DFT results

We ran DFT-PBEsol on HfTiB4 [Immm] and found that its lowest Γ-point phonon frequency excluding acoustic modes (imaginary reported as negative) is 252.5 cm-1, its λ is 0.111 and its electron MFP at room temperature is 41.49 nm. In experiments on Nb (Im-3m), the volume is 17.98 Å³/atom (diffraction). We ran PET-MAD-S 1.6 (machine-learned potential) on niobium metal [Fd-3m] and found that its V/N is 19 Å³ per atom. We ran DFT-r2SCAN on the iridium silicide Ir2Si3 [P6_3/mmc] and found that its formation energy is -0.6 eV atom⁻¹. We ran DFT-PBEsol on AuAg3 intermetallic [I4/mmm] and found that its ρab (phonon-limited, 300 K) is 2.204 μΩ·cm, its c-axis resistivity due to electron-phonon scattering at room temperature is 2.089 μΩ·cm, its λ is 0.136 and its electron MFP at room temperature is 43.57 nm. We ran DFT-HSE06 on Ga3AlN2As2 [Pmm2] and found that its density of electronic states g(E) within roughly 0.2 eV on either side of the Fermi level is 0.050 states/eV per atom. We ran DFT-r2SCAN on Al3AsInSb3 [P3m1] and found that its density ρ is 4.537 g/cm³, its average nearest-neighbor distance is 2.621 Å, its a-axis length is 4.333 Å, its c is 14.32 Å and its average distance from the Al site to its 4 nearest neighbors is 2.634 Å. When HRhS2 [Pmn2_1] (biaxially strained by +2% in the (010) plane, cell otherwise fixed) is calculated with HSE06+D3 (remark: doubtful: the k-points may have missed a band edge, or a crossing of bands), the theoretical band-gap energy is 1.5 eV. We ran PBEsol+SOC on CuNi3In4 [Im-3m] and found that its density of electronic states g(E) within roughly 0.2 eV on either side of the Fermi level is 0.368 states/eV per atom. When GaLaSeTe [Pmc2_1] is calculated with HISS, the longitudinal wave velocity of the polycrystalline aggregate is 4.184 km s⁻¹, the transverse wave speed cT in a polycrystalline solid is 2.488 km s⁻¹ and the Debye characteristic temperature from elastic data is 274.1 K. When MgZn4S4Se [R3m] is calculated with PET-OMAD-S+D3(BJ) (machine-learned potential), the V/N is 20 Å³ per atom. We ran DFT-PBEsol on the aluminum gallium selenide AlGaSe5 [I-4] and found that its V/N is 24 Å³ per atom. When Cd4PbS3Te2 [R3m] is calculated with SevenNet-0+D3(BJ) (machine-learned potential), the V/N is 31 Å³ per atom. When the lithium copper gallium selenide LiCuGa2Se4 [I-4] (ε_[110] = +1.5%, uniaxial) is calculated with DFT-PBEsol, the V/N is 22 Å³ per atom. When Al3AsPSb [P3m1] is calculated with DFT (LDA), the harmonic average of the effective mass of holes over crystal directions is 0.250 m_0, the G_VRH is 38.14 GPa, the aggregate Young's modulus Y (VRH) is 97.10 GPa, the C11 is 128.6 GPa and the C12 is 44.81 GPa. When CrB-type HfPt is calculated with DFT (LDA), the density of electronic states g(E) within roughly 0.2 eV on either side of the Fermi level is 0.435 states/eV per atom and the mean Fermi speed is 4.578 10⁵ m/s. In the lab, NaAuF4 (I4/mcm) shows a density of 5.88 g/cm³ (KBrF4 type, powder, X-ray density) and a = 5.64, c = 10.49 Å (powder diffraction). We ran DFT-r2SCAN on sodium tetrafluoroaurate [I4/mcm] and found that its density ρ is 5.977 g/cm³, its average nearest-neighbor distance is 2.018 Å, its a-axis length is 5.614 Å, its c is 10.44 Å and its average distance between Au and its 4 nearest neighbours is 1.938 Å. When CSi5 [P3m1] (2 GPa) is calculated with DFT-r2SCAN, the V/N is 16 Å³ per atom. When the hafnium niobium ruthenium nitride HfNbRu2N4 [P3m1] is calculated with DFT-PBEsol, the density of electronic states g(E) within roughly 0.2 eV on either side of the Fermi level is 0.422 states/eV per atom, the C11 is 374.9 GPa, the C12 is 148.9 GPa, the C13 is 25.76 GPa, the C33 is 39.66 GPa and the C44 is -3.85 GPa. When strontium hexafluoroplumbate [Fm-3m] (constrained to the SrThF6 lattice) is calculated with DFT-HSE06, the theoretical minimum vertical band gap is 5.577 eV. When the titanium palladium germanide TiPdGe [F-43m] is calculated with DFT-PBEsol, the bulk modulus K is 150 GPa. We ran HSEsol on InGaN2 [P-4m2] (remark: doubtful: it includes the strain energy of another functional's geometry) and found that its ΔE_mix vs. F-43m GaN and F-43m InN is 51.00 meV/atom. We ran OFR2 on HfNbMo2 intermetallic [Pm] and found that its V/N is 17 Å³ per atom. In the lab, unstrained GeO2 (rutile, P42/mnm) shows a band gap of 4.68 eV. When germania [Pna2_1] (ε_[100] = -1%, uniaxial) is calculated with DFT-HSE06, the theoretical minimum vertical band gap is 5.780 eV, the total energy per atom referenced to zero strain is 0.220 meV/atom and the uniaxial tensile stress (negative in compression) is -0.434 GPa. When B3O6P [C2] is calculated with DFT-PBEsol, the V/N is 10 Å³ per atom.